{"formula": "platinum palladium nickel silicide PtPd2Ni3Si3", "sg": "Amm2, No. 38", "case": "+2.25% [010]/[001] shear strain", "xc": "RPBE", "density of states within about 0.2 eV of the Fermi level [states/eV per atom]": 0.252}
{"formula": "tantalum niobium carbide TaNbC2", "sg": "R-3m, No. 166", "case": "+0.75% [0001] uniaxial strain", "xc": "PW91", "density of states within about 0.2 eV of the Fermi level [states/eV per atom]": 0.338, "mean Fermi velocity [10⁵ m/s]": 7.463}
{"formula": "tin germanide SnGe", "sg": "I-4m2, No. 119", "xc": "PBEsol", "density of states within about 0.2 eV of the Fermi level [states/eV per atom]": 0.456}
{"formula": "manganese telluride MnTe", "sg": "P63/mmc, No. 194", "xc": "PW91", "remark": "not the ground state", "density of states within about 0.2 eV of the Fermi level [states/eV per atom]": 0.967, "spin polarisation near the Fermi level [%]": -32.89, "largest spin moment on one atom [μB]": 3.603, "experiment": "ordered moment = 4.62 μB (for Mn, at 2 K, by neutron diffraction, on a single crystal)"}
{"formula": "barium calcium ruthenium oxide BaCaRu2O6", "sg": "Imm2, No. 44", "xc": "AM05", "density of states within about 0.2 eV of the Fermi level [states/eV per atom]": 0.642, "spin polarisation near the Fermi level [%]": -2.84, "largest spin moment on one atom [μB]": 1.036}
{"formula": "PbSiGe2", "sg": "P3m1", "case": "-2.25% uniaxial strain along [0001], other dimensions held", "xc": "LDA", "density of states within about 0.2 eV of the Fermi level [states/eV per atom]": 0.117}
{"formula": "L11 NiCu", "sg": "R-3m, No. 166", "xc": "TPSS", "remark": "doubtful", "density of states within about 0.2 eV of the Fermi level [states/eV per atom]": 0.794}
{"formula": "nickel silicide NiSi", "sg": "Pmmn, No. 59", "xc": "PBE", "density of states within about 0.2 eV of the Fermi level [states/eV per atom]": 0.292, "mean Fermi velocity [10⁵ m/s]": 5.719, "energy relative to the Pnma structure [meV/atom]": 47.33}
{"formula": "titanium vanadium oxide TiVO4", "sg": "I-4m2, No. 119", "xc": "PBE", "density of states within about 0.2 eV of the Fermi level [states/eV per atom]": 0.550, "spin polarisation near the Fermi level [%]": 95.38, "largest spin moment on one atom [μB]": 0.976}
{"formula": "PtNiAuZn intermetallic", "sg": "F-43m, No. 216", "xc": "PBEsol", "remark": "doubtful", "density of states within about 0.2 eV of the Fermi level [states/eV per atom]": 0.604}
{"formula": "Si4C", "sg": "Cm, No. 8", "xc": "GFN1-xTB (tight binding)", "density of states within about 0.2 eV of the Fermi level [states/eV per atom]": 0.058}
{"formula": "AgBiO2", "sg": "R-3m", "case": "on the lattice of NaBiO2", "xc": "PBE", "density of states within about 0.2 eV of the Fermi level [states/eV per atom]": 0.054}